Hf4Mo2CN5 in P-3m1 by GGA-PBEsol => DOS within ~0.4 eV of E_F 0.383 states/eV per atom
SnSi2Ge3 in P3m1, under uniaxial strain of +1% in the [0001] direction by GGA-PBEsol => length of lattice vector a 4.047 Å, c lattice constant 10.07 Å, volumetric mass density 4.567 g/cm³, mean NN distance 2.446 Å, shortest Sn–neighbor distance in the first coordination shell 2.559 Å, d_max from Sn to its first coordination shell 2.655 Å
ErSi2 in P6/mmm, +2% uniaxial strain along [0001] by GGA-PBEsol => net magnetization 0.74 μ_B/atom
Ta5NbC6 in Pmmm, -1.5% isotropic strain within the (001) plane by GGA-PBEsol => cell volume per atom 10.7 Å^3/atom
Ag3Cu3Sn2 in Amm2, (001) in-plane biaxial strain of +1.6%, no out-of-plane cell relaxation by GGA-PBEsol (remark: doubtful) => E_strain 5.808 meV per atom
HfSn3O8 in P2/m, -1.2% isotropic strain within the (001) plane by GGA-PBEsol => calculated energy band gap 1.68 eV
TiS2, free-standing 2D crystal by r²SCAN => IP 6.11 eV
TaGe2 in I4/mmm, under an applied pressure of 3 GPa by GGA-PBE => cell volume per atom 16.3 Å^3/atom [experiment: TaGe2 (P6222) at ambient pressure: volume = 15.79 Å³/atom (diffraction)]